PrCd3 (Fm-3m): calculated and measured properties

Formation energy: calculated: PBEsol -0.335 eV/atom; r²SCAN -0.36 eV/atom | experiment: -155.2 kJ/mol, or -0.4021 eV/atom (formation enthalpy, 298 K, solution calorimetry in liquid Sn)